Relaxed structures from a DFT study of Ba on Nb's site in LiNbO3 (R3c)

They can include metastable forms and reference structures, such as a clean host or a free molecule. Learned potentials proposed many of the starting structures, and made any amorphous part.

A periodic cell (BaLi38Nb37O114, charge -2, atomic moments summing to 0.9 μB), relaxed in r2SCAN with forces of up to 0.12 eV/Å left:
190
Lattice="7.7065 10.3818 4.6279 12.8441 -1.4831 -4.6279 -5.1376 11.8649 -4.6279" pbc="T T T"
Li 7.706 10.394 -9.056
O 6.007 10.477 -7.769
O 8.628 11.812 -7.781
O 8.451 8.881 -7.715
Li 7.695 13.374 -7.048
Li 5.172 8.89 -6.947
Li 10.25 8.926 -6.93
Nb 10.27 5.931 -6.22
Nb 2.586 10.377 -6.214
Nb 10.276 14.805 -6.22
Ba 7.668 10.487 -5.768
O 12.183 3.002 -5.354
O 11.952 5.72 -5.35
O 6.696 12.649 -5.41
O 4.097 13.502 -5.37
O 11.859 17.924 -5.353
O 9.278 4.559 -5.342
O 6.777 5.708 -5.34
O 4.214 7.354 -5.285
O 9.609 7.447 -5.321
O 6.408 8.516 -5.312
O 12.094 8.857 -5.27
O 1.557 9.028 -5.349
O -0.902 10.193 -5.349
O 4.25 10.211 -5.344
O 9.976 10.152 -5.31
O 1.887 11.916 -5.335
O 12.22 11.895 -5.336
O 9.286 13.449 -5.331
O 11.958 14.629 -5.341
O 6.813 14.794 -5.288
O 9.61 16.35 -5.337
Li 10.294 2.955 -4.625
Li 7.722 7.318 -4.602
Li -0.003 11.847 -4.585
Li 5.006 11.926 -4.585
Li 10.389 11.896 -4.602
Li 12.84 16.309 -4.588
Li 12.903 7.311 -4.549
Li 2.472 7.425 -4.545
Li 7.753 16.391 -4.547
Nb 10.246 -0.013 -3.937
Nb 7.686 4.444 -3.927
Nb 12.874 4.447 -3.925
Nb 5.179 8.815 -3.925
Nb -0.007 8.901 -3.894
Nb 10.326 8.941 -3.915
Nb -2.55 13.344 -3.902
Nb 12.864 13.343 -3.907
Nb 2.539 13.357 -3.9
Nb 10.268 17.813 -3.919
Nb 15.415 17.802 -3.888
Nb 7.73 13.424 -3.821
O 5.885 10.448 -3.153
O 10.922 1.601 -3.113
O 8.379 5.998 -3.054
O 8.593 8.744 -3.1
O 0.716 10.437 -3.051
O 16.113 10.448 -3.059
O 8.664 11.92 -3.136
O 3.61 11.998 -3.065
O 11.156 13.127 -3.055
O 11.261 16.423 -3.057
O 8.56 -0.164 -3.041
O 5.847 1.535 -3.027
O 3.573 3.064 -3.048
O 8.681 3.098 -3.024
O 13.865 3.072 -3.043
O 6.02 4.269 -3.031
O 11.191 4.274 -3.044
O 3.242 5.926 -2.996
O 13.578 5.967 -3.036
O 0.957 7.515 -3.034
O 11.366 7.483 -3.03
O -1.687 8.725 -3.023
O 3.394 8.657 -3.039
O 13.803 8.726 -2.983
O -1.519 11.96 -3.041
O 13.839 11.959 -3.033
O 0.907 13.167 -3.015
O 16.294 13.182 -3.045
O -1.842 14.892 -3.031
O 3.268 14.885 -3.037
O 13.518 14.859 -3.019
O 8.451 14.976 -3.021
O 0.991 16.401 -3.024
O 6.135 16.443 -3.023
O 16.407 16.401 -3.031
O 3.464 17.6 -3.046
O 13.695 17.572 -3.048
O 8.599 17.651 -3.022
O 10.967 19.341 -3.032
O 6.058 7.489 -2.87
O 11.043 10.381 -2.873
O 6.09 13.253 -2.893
Li 7.704 1.479 -2.284
Li 0.013 5.909 -2.285
Li 10.281 5.935 -2.336
Li 15.436 5.952 -2.294
Li 2.597 10.366 -2.321
Li 0.004 14.796 -2.267
Li 10.312 14.827 -2.285
Li 15.393 14.837 -2.291
Li 5.134 14.863 -2.262
Li 7.699 19.292 -2.28
Li 5.116 5.89 -2.239
Li 7.712 10.357 -2.242
Li 12.897 10.362 -2.244
Nb 0.031 2.949 -1.596
Nb 10.266 2.939 -1.636
Nb 5.135 2.954 -1.598
Nb 2.601 7.434 -1.612
Nb 7.705 7.398 -1.601
Nb 12.813 7.405 -1.611
Nb 17.983 7.425 -1.598
Nb -0.019 11.788 -1.559
Nb 10.315 11.842 -1.593
Nb 5.151 11.852 -1.612
Nb 15.411 11.858 -1.612
Nb 2.567 16.307 -1.592
Nb 7.704 16.337 -1.574
Nb 12.796 16.368 -1.578
Nb 5.122 20.742 -1.586
O 1.73 2.793 -0.77
O 9.602 4.5 -0.752
O 17.255 8.978 -0.777
O 4.184 10.464 -0.759
O 1.73 11.676 -0.755
O 17.088 11.708 -0.777
O 9.564 13.39 -0.76
O 11.828 14.915 -0.759
O 1.899 0.039 -0.718
O 4.171 1.579 -0.749
O 6.81 2.792 -0.707
O 4.47 4.504 -0.715
O 1.57 6.05 -0.738
O 6.764 6.039 -0.671
O 11.872 6.035 -0.697
O 4.249 7.206 -0.694
O 9.409 7.234 -0.744
O 14.532 7.205 -0.731
O 1.901 8.94 -0.695
O 12.185 8.947 -0.691
O 7.046 8.951 -0.722
O 9.282 10.498 -0.727
O 14.409 10.503 -0.722
O 19.56 10.504 -0.74
O 6.83 11.657 -0.733
O 11.946 11.718 -0.665
O 4.459 13.361 -0.696
O 14.724 13.391 -0.714
O 1.593 14.935 -0.705
O 6.716 14.966 -0.712
O 4.256 16.115 -0.728
O 9.366 16.145 -0.69
O 1.872 17.83 -0.744
O 7.001 17.871 -0.712
O 4.133 19.358 -0.747
O 1.667 20.576 -0.715
Li 7.729 4.433 0.029
Li 2.575 4.454 0.009
Li 5.15 8.877 0.025
Li 10.286 8.895 0.022
Li 15.392 8.886 0.003
Li 2.572 13.323 0.008
Li 7.703 13.342 0.021
Li 12.845 13.363 0.022
Li 5.118 17.782 0.033
Nb 5.147 5.919 0.741
Nb 10.276 5.923 0.7
Nb 2.578 10.384 0.699
Nb 7.718 10.372 0.721
Nb 12.854 10.37 0.743
Nb 5.139 14.821 0.727
Nb 10.282 14.809 0.699
O 3.478 5.754 1.616
O 5.838 7.466 1.598
O 10.957 7.463 1.582
O 3.592 9.014 1.563
O 8.703 8.997 1.587
O 13.835 9.004 1.603
O 6.042 10.205 1.589
O 11.17 10.193 1.597
O 8.415 11.907 1.585
O 6.142 13.456 1.578
O 8.596 14.627 1.564
O 5.831 16.355 1.597
Li 5.143 11.871 2.322
Li 10.292 11.854 2.344
Li 7.711 7.395 2.352

A periodic cell (BaLi38Nb37O114, atomic moments summing to 0.9 μB), relaxed in r2SCAN:
190
Lattice="7.7065 10.3818 4.6279 12.8441 -1.4831 -4.6279 -5.1376 11.8649 -4.6279" pbc="T T T"
Li 7.692 10.364 -9.069
O 8.478 8.856 -7.792
O 6.008 10.462 -7.756
O 8.628 11.751 -7.687
Li 10.283 8.928 -7.034
Li 7.679 13.29 -6.921
Nb 10.257 5.965 -6.205
Nb 2.595 10.4 -6.205
Nb 10.269 14.835 -6.217
Ba 7.621 10.183 -5.792
O 5.965 8.313 -5.468
O 6.84 5.709 -5.401
O 4.71 7.535 -5.42
O -0.907 10.213 -5.361
O 10.012 10.171 -5.409
O 12.174 11.945 -5.389
O 12.166 3.033 -5.341
O 9.282 4.575 -5.342
O 11.938 5.76 -5.344
O 9.541 7.486 -5.332
O 1.6 9.042 -5.329
O 11.884 9.016 -5.316
O 4.239 10.255 -5.255
O 1.886 11.945 -5.339
O 6.806 12.372 -5.305
O 4.128 13.53 -5.342
O 9.293 13.505 -5.314
O 11.956 14.683 -5.339
O 6.81 14.895 -5.278
O 9.617 16.409 -5.346
O 11.851 17.963 -5.345
Li 12.866 16.374 -4.761
Li -0.032 11.887 -4.659
Li 10.28 2.974 -4.589
Li 12.854 7.371 -4.555
Li 10.314 11.947 -4.593
Li 5.068 11.987 -4.578
Li 7.756 16.389 -4.564
Li 7.674 7.229 -4.539
Li 2.419 7.428 -4.497
Nb 12.831 13.248 -4.006
Nb 15.469 17.761 -3.976
Nb 10.269 0.015 -3.888
Nb 7.703 4.424 -3.905
Nb 12.828 4.448 -3.889
Nb -0.036 8.875 -3.943
Nb 7.628 13.347 -3.929
Nb -2.61 13.378 -3.91
Nb 2.577 13.377 -3.931
Nb 10.263 17.814 -3.909
Nb 10.316 8.885 -3.831
Nb 5.024 8.99 -3.733
O 8.518 8.816 -3.189
O 13.729 17.53 -3.16
O 3.565 3.131 -3.061
O 6.013 4.305 -3.053
O 8.33 6.043 -3.069
O 3.238 6.055 -3.066
O 5.908 10.499 -3.069
O -1.517 12.001 -3.111
O 8.694 11.96 -3.113
O 13.83 11.964 -3.054
O 11.175 13.16 -3.061
O 13.615 14.81 -3.078
O 3.272 14.914 -3.056
O 0.976 16.438 -3.061
O 16.429 16.389 -3.055
O 3.442 17.628 -3.081
O 8.574 -0.15 -3.018
O 5.829 1.568 -3.038
O 10.943 1.598 -3.031
O 8.678 3.102 -3.019
O 13.813 3.094 -3.007
O 11.135 4.3 -3.048
O 13.54 5.984 -3.025
O 0.958 7.536 -3.025
O 11.304 7.481 -3.036
O -1.688 8.732 -3.03
O 13.74 8.729 -3.028
O 3.323 8.769 -3.013
O 0.671 10.442 -3.042
O 16.079 10.455 -3.047
O 3.583 12.016 -3.041
O 0.906 13.201 -3.031
O 16.298 13.182 -3.017
O -1.881 14.931 -3.038
O 8.367 14.995 -3.038
O 6.088 16.501 -2.992
O 11.259 16.463 -3.003
O 8.591 17.678 -3.042
O 10.948 19.368 -3.027
O 6.031 7.597 -2.936
O 10.992 10.386 -2.906
O 6.017 13.267 -2.889
Li 12.829 19.203 -2.635
Li -0.01 14.862 -2.36
Li 7.716 1.504 -2.288
Li -0.023 5.929 -2.276
Li 5.101 5.94 -2.301
Li 10.24 5.93 -2.292
Li 15.425 5.946 -2.282
Li 2.522 10.439 -2.263
Li 10.232 14.847 -2.331
Li 15.508 14.802 -2.287
Li 5.128 14.9 -2.258
Li 7.684 19.295 -2.296
Li 7.725 10.433 -2.201
Li 12.868 10.371 -2.24
Nb 12.964 16.111 -1.801
Nb 0.005 11.855 -1.692
Nb -0.003 2.968 -1.585
Nb 5.136 2.991 -1.601
Nb 10.329 3 -1.571
Nb 2.521 7.405 -1.556
Nb 7.686 7.436 -1.599
Nb 12.86 7.426 -1.582
Nb 17.985 7.459 -1.601
Nb 5.125 11.942 -1.561
Nb 10.274 11.892 -1.591
Nb 15.415 11.869 -1.591
Nb 2.579 16.309 -1.631
Nb 7.719 16.283 -1.629
Nb 5.124 20.779 -1.613
O 4.155 1.633 -0.765
O 9.571 4.572 -0.768
O 9.384 7.308 -0.779
O 17.271 9 -0.755
O 4.138 10.506 -0.755
O 1.659 11.682 -0.762
O 1.583 14.941 -0.751
O 1.873 17.851 -0.812
O 4.15 19.354 -0.803
O 1.887 0.067 -0.728
O 1.698 2.81 -0.743
O 6.81 2.822 -0.716
O 4.454 4.556 -0.743
O 1.562 6.029 -0.701
O 6.731 6.093 -0.708
O 11.86 6.081 -0.706
O 4.217 7.265 -0.725
O 14.536 7.264 -0.715
O 1.843 8.953 -0.7
O 7.028 9.005 -0.738
O 12.178 8.971 -0.711
O 9.258 10.54 -0.724
O 14.404 10.514 -0.717
O 19.558 10.528 -0.702
O 6.803 11.719 -0.704
O 11.928 11.73 -0.691
O 17.081 11.71 -0.736
O 4.407 13.413 -0.656
O 14.71 13.403 -0.711
O 9.582 13.453 -0.747
O 6.702 14.983 -0.692
O 11.856 15.005 -0.748
O 4.243 16.132 -0.724
O 9.388 16.182 -0.72
O 7.044 17.892 -0.736
O 1.668 20.596 -0.742
Li 2.584 4.443 0.034
Li 7.717 4.479 -0.003
Li 5.136 8.915 0.035
Li 10.281 8.929 0.026
Li 15.416 8.925 0.031
Li 2.561 13.349 0.037
Li 7.699 13.374 0.038
Li 5.162 17.786 -0.018
Li 12.833 13.363 0.059
Nb 5.12 5.949 0.72
Nb 10.267 5.955 0.693
Nb 2.565 10.39 0.705
Nb 7.697 10.408 0.73
Nb 12.849 10.396 0.736
Nb 5.14 14.863 0.749
Nb 10.259 14.868 0.708
O 10.941 7.514 1.55
O 3.453 5.785 1.597
O 5.808 7.502 1.571
O 3.557 9.035 1.574
O 8.681 9.036 1.585
O 13.824 9.046 1.63
O 6.012 10.241 1.583
O 11.156 10.223 1.587
O 8.394 11.95 1.593
O 6.129 13.486 1.606
O 8.599 14.678 1.59
O 5.829 16.389 1.61
Li 7.692 7.411 2.295
Li 5.12 11.887 2.349
Li 10.288 11.896 2.336

A periodic cell (BaLi38Nb37O114, charge +2, atomic moments summing to 0.8 μB), relaxed in r2SCAN with forces of up to 0.11 eV/Å left:
190
Lattice="7.7065 10.3818 4.6279 12.8441 -1.4831 -4.6279 -5.1376 11.8649 -4.6279" pbc="T T T"
Li 7.709 10.359 -9.066
O 8.476 8.858 -7.749
O 6.036 10.463 -7.709
O 8.652 11.753 -7.684
Li 5.141 8.822 -7.207
Li 10.329 8.95 -7.226
Li 7.694 13.313 -6.989
Nb 10.258 5.959 -6.178
Nb 2.593 10.378 -6.185
Nb 10.27 14.811 -6.191
Ba 7.735 10.257 -5.794
O 10.258 9.993 -5.462
O 6.854 5.687 -5.382
O 4.815 7.573 -5.432
O 6.082 8.347 -5.448
O 11.562 9.285 -5.432
O 12.162 11.97 -5.396
O 6.773 12.446 -5.385
O 4.127 13.467 -5.368
O 12.171 3.02 -5.342
O 9.299 4.554 -5.321
O 11.945 5.768 -5.321
O 9.534 7.459 -5.26
O 1.581 9.019 -5.313
O -0.913 10.187 -5.343
O 1.866 11.916 -5.316
O 9.307 13.452 -5.299
O 6.806 14.666 -5.307
O 11.964 14.678 -5.326
O 9.603 16.374 -5.32
O 11.845 17.941 -5.333
O 4.24 10.228 -5.249
Li -0.067 11.881 -4.773
Li 12.879 16.362 -4.751
Li 10.286 2.924 -4.646
Li 5.07 11.928 -4.557
Li 10.38 11.916 -4.554
Li 7.642 7.226 -4.52
Li 12.922 7.267 -4.473
Li 2.399 7.412 -4.484
Li 7.74 16.348 -4.548
Nb 12.843 13.246 -3.99
Nb 2.664 13.386 -3.993
Nb 10.266 -0.037 -3.896
Nb 7.699 4.421 -3.913
Nb 12.851 4.418 -3.896
Nb -0.026 8.887 -3.907
Nb -2.597 13.406 -3.935
Nb 10.275 17.793 -3.887
Nb 15.472 17.76 -3.948
Nb 7.718 13.393 -3.82
Nb 10.257 8.793 -3.735
Nb 5.045 8.959 -3.729
O 8.682 11.89 -3.16
O -1.487 12.022 -3.165
O 10.936 1.579 -3.087
O 3.574 3.123 -3.071
O 6.017 4.286 -3.058
O 3.233 6.04 -3.07
O 13.695 8.679 -3.066
O 8.471 8.789 -3.127
O 16.06 10.426 -3.054
O 5.913 10.495 -3.091
O 13.825 11.946 -3.056
O 11.177 13.123 -3.059
O 0.914 13.294 -3.061
O 13.628 14.801 -3.064
O 3.292 14.896 -3.061
O 13.734 17.519 -3.148
O 3.472 17.594 -3.071
O 8.572 -0.186 -3.006
O 5.819 1.542 -3.044
O 8.681 3.068 -3.016
O 13.821 3.074 -2.995
O 11.156 4.271 -3.023
O 8.335 6.01 -3.042
O 13.55 5.956 -3.019
O 11.302 7.421 -3.031
O 0.947 7.519 -3.018
O -1.684 8.724 -3.004
O 3.333 8.735 -3.026
O 0.661 10.432 -2.983
O 3.583 12.012 -3.039
O 16.305 13.152 -3.021
O -1.873 14.935 -3.034
O 8.426 14.961 -3.027
O 0.998 16.444 -3.045
O 6.147 16.444 -3.037
O 11.276 16.448 -2.981
O 16.438 16.388 -3.03
O 8.598 17.652 -3.016
O 10.951 19.336 -2.999
O 6.033 7.563 -2.918
O 10.963 10.343 -2.92
O 6.063 13.234 -2.901
Li 7.678 1.459 -2.337
Li -0.029 5.914 -2.273
Li 5.092 5.915 -2.294
Li 10.249 5.887 -2.276
Li 15.435 5.916 -2.266
Li 12.867 10.334 -2.267
Li 2.538 10.392 -2.25
Li 10.283 14.84 -2.287
Li 15.526 14.78 -2.291
Li 5.154 14.882 -2.254
Li -0.019 14.955 -2.336
Li 7.698 19.297 -2.281
Li 7.702 10.407 -2.166
Nb 0.118 12.043 -1.834
Nb 12.977 16.104 -1.794
Nb 10.282 2.971 -1.663
Nb -0.011 2.945 -1.59
Nb 5.14 2.99 -1.608
Nb 2.535 7.383 -1.562
Nb 7.671 7.403 -1.562
Nb 12.885 7.394 -1.56
Nb 17.995 7.429 -1.585
Nb 15.411 11.843 -1.589
Nb 5.125 11.911 -1.55
Nb 10.289 11.86 -1.578
Nb 2.589 16.301 -1.614
Nb 7.696 16.329 -1.581
Nb 5.117 20.77 -1.605
O 4.149 1.628 -0.793
O 1.702 2.808 -0.754
O 9.612 4.501 -0.762
O 9.391 7.262 -0.763
O 4.121 10.491 -0.755
O 9.583 13.425 -0.761
O 11.856 15.007 -0.75
O 1.897 17.839 -0.792
O 4.15 19.351 -0.776
O 1.882 0.047 -0.716
O 6.825 2.806 -0.736
O 4.459 4.539 -0.732
O 1.565 6.012 -0.699
O 11.874 6.03 -0.715
O 6.724 6.054 -0.685
O 4.218 7.247 -0.712
O 14.548 7.248 -0.694
O 1.848 8.933 -0.712
O 12.169 8.935 -0.715
O 7.019 8.97 -0.712
O 17.275 8.975 -0.74
O 9.254 10.519 -0.723
O 14.394 10.484 -0.72
O 19.568 10.501 -0.701
O 1.612 11.657 -0.749
O 6.805 11.687 -0.702
O 11.931 11.698 -0.697
O 17.075 11.675 -0.749
O 4.424 13.396 -0.667
O 14.717 13.381 -0.708
O 1.593 14.928 -0.743
O 6.712 14.967 -0.702
O 4.258 16.116 -0.718
O 9.381 16.167 -0.718
O 7.007 17.869 -0.702
O 1.67 20.585 -0.716
Li 2.593 4.438 0.035
Li 7.715 4.468 0.02
Li 10.278 8.913 0.043
Li 15.423 8.914 0.045
Li 7.7 13.352 0.042
Li 5.135 17.779 0.023
Li 5.133 8.899 0.054
Li 2.576 13.336 0.061
Li 12.836 13.347 0.058
Nb 5.112 5.937 0.736
Nb 10.291 5.937 0.704
Nb 2.555 10.352 0.714
Nb 7.696 10.385 0.744
Nb 12.858 10.362 0.737
Nb 10.252 14.85 0.706
Nb 5.146 14.855 0.754
O 3.453 5.76 1.618
O 5.806 7.486 1.59
O 10.956 7.473 1.571
O 3.545 9.016 1.59
O 8.69 9.007 1.586
O 13.828 9.021 1.64
O 6.01 10.218 1.594
O 11.16 10.191 1.586
O 8.399 11.93 1.594
O 6.138 13.469 1.603
O 8.599 14.659 1.586
O 5.822 16.373 1.634
Li 7.703 7.39 2.307
Li 5.112 11.867 2.339
Li 10.298 11.883 2.314

A periodic cell (BaLi38Nb37O114, charge -3), relaxed in r2SCAN:
190
Lattice="7.7065 10.3818 4.6279 12.8441 -1.4831 -4.6279 -5.1376 11.8649 -4.6279" pbc="T T T"
Li 7.693 10.378 -9.079
O 8.452 8.892 -7.818
O 8.627 11.83 -7.791
O 6.033 10.506 -7.727
Li 10.224 8.855 -7.097
Li 7.673 13.345 -6.952
Li 5.182 8.932 -6.937
Nb 10.256 5.957 -6.247
Nb 2.567 10.406 -6.228
Nb 10.268 14.839 -6.228
Ba 7.874 10.381 -5.773
O 12.161 3.008 -5.361
O 9.25 4.6 -5.359
O 11.914 5.721 -5.357
O 9.587 7.521 -5.402
O -0.927 10.206 -5.368
O 10.337 10.213 -5.427
O 9.282 13.481 -5.36
O 9.604 16.389 -5.358
O 11.837 17.944 -5.369
O 6.754 5.743 -5.349
O 4.202 7.364 -5.289
O 6.381 8.569 -5.325
O 1.546 9.058 -5.345
O 4.211 10.229 -5.334
O 1.872 11.945 -5.339
O 12.246 11.979 -5.346
O 6.743 12.44 -5.317
O 4.115 13.547 -5.346
O 11.945 14.668 -5.348
O 6.821 14.927 -5.296
O 12.157 8.694 -5.235
Li 10.274 2.992 -4.586
Li 7.697 7.342 -4.608
Li 2.458 7.435 -4.562
Li -0.031 11.857 -4.567
Li 5.024 11.926 -4.63
Li 10.398 11.988 -4.596
Li 12.817 16.334 -4.597
Li 7.759 16.395 -4.553
Li 12.964 7.228 -4.526
Nb -2.578 13.396 -3.958
Nb 10.274 0.01 -3.895
Nb 12.857 4.439 -3.925
Nb 7.689 4.45 -3.925
Nb -0.015 8.894 -3.929
Nb 5.156 8.852 -3.934
Nb 10.415 8.92 -3.944
Nb 2.499 13.364 -3.888
Nb 7.61 13.37 -3.936
Nb 12.863 13.369 -3.907
Nb 10.266 17.829 -3.914
Nb 15.374 17.797 -3.934
O 8.632 8.786 -3.199
O 8.682 11.946 -3.166
O 10.937 1.613 -3.053
O 3.563 3.077 -3.068
O 13.842 3.071 -3.053
O 11.158 4.293 -3.071
O 8.37 6.036 -3.079
O -1.719 8.705 -3.084
O 5.853 10.45 -3.11
O 16.087 10.49 -3.061
O -1.529 11.963 -3.143
O 3.571 12.005 -3.061
O 11.15 13.154 -3.066
O 8.369 14.999 -3.054
O 11.24 16.431 -3.065
O 16.369 16.421 -3.05
O 3.431 17.641 -3.062
O 13.671 17.609 -3.059
O 8.566 -0.141 -3.031
O 5.85 1.561 -3.041
O 8.675 3.129 -3.029
O 6.008 4.298 -3.039
O 3.234 5.936 -3.005
O 13.552 5.968 -3.032
O 0.947 7.521 -3.042
O 11.334 7.488 -3.01
O 3.368 8.681 -3.046
O 13.78 8.735 -2.959
O 0.62 10.438 -3.025
O 13.826 11.994 -3.025
O 0.889 13.146 -2.986
O 16.28 13.223 -3.021
O -1.849 14.904 -3.047
O 3.237 14.91 -3.035
O 13.513 14.902 -3.034
O 0.97 16.423 -3.04
O 6.071 16.486 -2.999
O 8.594 17.677 -3.038
O 10.965 19.363 -3.031
O 6.051 7.515 -2.901
O 11.043 10.373 -2.881
O 6.028 13.283 -2.882
Li 7.733 1.522 -2.27
Li 0.003 5.921 -2.297
Li 5.106 5.921 -2.259
Li 10.267 5.939 -2.315
Li 15.424 5.971 -2.315
Li 2.505 10.432 -2.312
Li 7.716 10.384 -2.28
Li -0.002 14.786 -2.259
Li 10.244 14.833 -2.336
Li 5.098 14.885 -2.259
Li 15.368 14.871 -2.285
Li 7.67 19.289 -2.287
Li 12.89 10.39 -2.227
Nb 0.001 2.963 -1.618
Nb 5.133 2.98 -1.618
Nb 10.323 2.987 -1.575
Nb 7.698 7.422 -1.632
Nb 12.828 7.423 -1.586
Nb 2.588 7.452 -1.632
Nb 17.934 7.46 -1.621
Nb 5.124 11.888 -1.622
Nb 10.273 11.867 -1.627
Nb 15.417 11.888 -1.604
Nb 2.558 16.33 -1.615
Nb 7.704 16.289 -1.621
Nb 12.784 16.38 -1.582
Nb 5.104 20.757 -1.613
Nb -0.27 11.76 -1.533
O 1.88 0.067 -0.756
O 4.163 1.603 -0.781
O 1.718 2.82 -0.793
O 9.564 4.567 -0.767
O 9.392 7.287 -0.772
O 7.03 8.985 -0.763
O 17.257 9.009 -0.755
O 4.13 10.518 -0.758
O 9.256 10.517 -0.753
O 9.546 13.403 -0.768
O 11.817 14.926 -0.765
O 1.841 17.862 -0.769
O 7.023 17.876 -0.754
O 4.116 19.369 -0.789
O 1.633 20.591 -0.752
O 6.795 2.808 -0.706
O 4.459 4.527 -0.734
O 1.543 6.071 -0.747
O 6.762 6.075 -0.692
O 11.864 6.062 -0.691
O 4.243 7.222 -0.722
O 14.533 7.244 -0.724
O 1.909 8.929 -0.681
O 12.174 8.962 -0.693
O 14.402 10.529 -0.726
O 19.551 10.52 -0.732
O 1.579 11.655 -0.727
O 6.802 11.691 -0.738
O 11.919 11.726 -0.691
O 17.082 11.736 -0.747
O 4.41 13.39 -0.688
O 14.705 13.42 -0.714
O 1.597 14.977 -0.699
O 6.691 14.975 -0.703
O 4.237 16.143 -0.733
O 9.36 16.147 -0.704
Li 2.567 4.495 -0.017
Li 7.721 4.454 0.01
Li 5.102 8.913 0.006
Li 10.272 8.92 0.001
Li 15.396 8.927 0.008
Li 2.49 13.313 -0.048
Li 7.686 13.363 0.007
Li 12.823 13.378 -0.002
Li 5.138 17.81 -0.011
Nb 5.135 5.944 0.721
Nb 10.249 5.946 0.688
Nb 7.687 10.391 0.695
Nb 12.837 10.405 0.729
Nb 2.518 10.451 0.666
Nb 5.107 14.838 0.721
Nb 10.27 14.825 0.684
O 3.455 5.775 1.583
O 5.812 7.491 1.573
O 10.935 7.504 1.552
O 8.675 9.025 1.563
O 13.817 9.033 1.593
O 3.567 9.067 1.555
O 6.016 10.234 1.572
O 11.152 10.224 1.575
O 8.389 11.926 1.569
O 6.114 13.474 1.584
O 8.58 14.642 1.557
O 5.807 16.373 1.592
Li 7.676 7.432 2.331
Li 5.113 11.889 2.335
Li 10.275 11.871 2.31

A periodic cell (BaLi16Nb15O48, charge +3), relaxed in r2SCAN with forces of up to 0.48 eV/Å left:
80
Lattice="-5.1376 -8.8986 0 -10.2753 0 0 -5.1376 -2.9662 -9.2559" pbc="T T T"
Li -12.82 -7.43 -9.16
Li -5.214 -3.141 -9.08
Nb -17.93 -10.193 -8.961
Nb -15.375 -6.015 -8.601
Nb -12.818 -10.402 -8.459
Nb -10.277 -5.972 -8.522
O -6.848 -6.184 -7.783
O -14.684 -4.504 -7.834
O -17.183 -8.904 -7.701
O -14.422 -7.348 -7.654
O -11.98 -6.158 -7.719
O -6.762 -2.9 -7.714
O -14.539 -10.633 -7.615
O -12.167 -8.827 -7.588
O -9.283 -7.297 -7.636
O -9.698 -4.362 -7.616
O -9.036 -10.573 -7.415
O -12.134 -2.794 -7.421
Li -7.712 -4.523 -7.266
Li -12.884 -4.611 -7.148
Li -15.304 -8.958 -6.919
Li -10.311 -8.891 -6.797
O -13.143 -2.221 -6.51
Nb -7.56 -7.593 -6.4
Nb -12.83 -7.379 -6.222
Nb -10.192 -2.984 -6.138
Ba -5.152 -3.273 -5.691
O -16.274 -7.656 -5.354
O -8.163 -5.817 -5.383
O -13.572 -5.697 -5.44
O -6.888 -5.043 -5.42
O -16.041 -10.324 -5.309
O -11.096 -9.934 -5.313
O -13.826 -8.686 -5.264
O -8.697 -8.631 -5.334
O -11.215 -7.373 -5.284
O -11.321 -4.288 -5.283
O -8.578 -3.108 -5.189
Li -12.852 -10.241 -4.565
Li -15.365 -6.137 -4.588
Li -10.229 -5.942 -4.554
Li -7.62 -10.161 -4.537
Nb -15.402 -8.933 -3.891
Nb -10.362 -8.913 -3.943
Nb -12.766 -4.619 -3.833
Nb -7.82 -4.358 -3.706
O -4.327 -4.591 -3.221
O -6.833 -9.072 -3.063
O -9.617 -7.243 -3.064
O -12.264 -2.937 -3.123
O -4.148 -1.388 -3.144
O -14.789 -7.305 -3.036
O -9.543 -4.599 -3.034
O -6.921 -2.885 -3.013
O -9.261 -1.357 -3.005
O -11.966 -9.064 -2.905
O -11.956 -5.944 -2.883
O -6.85 -5.814 -2.887
Li -12.957 -7.523 -2.601
Li -7.803 -7.505 -2.358
Li -10.373 -2.942 -2.273
Li -5.054 -2.963 -2.231
Nb -5.295 -5.935 -1.658
Nb -10.162 -6.001 -1.587
Nb -2.587 -1.461 -1.647
Nb -7.708 -1.472 -1.541
O -8.339 -8.798 -0.763
O -10.977 -4.482 -0.783
O -8.68 -2.928 -0.813
O -11.204 -1.75 -0.814
O -13.588 -8.798 -0.665
O -8.552 -6.1 -0.682
O -13.726 -5.992 -0.744
O -5.788 -4.359 -0.74
O -3.636 -2.775 -0.728
O -11.146 -7.446 -0.619
O -6.029 -7.259 -0.592
O -6.078 -1.614 -0.624
Li -2.533 -4.256 -0.117
Li -4.959 -0.1 -0.011
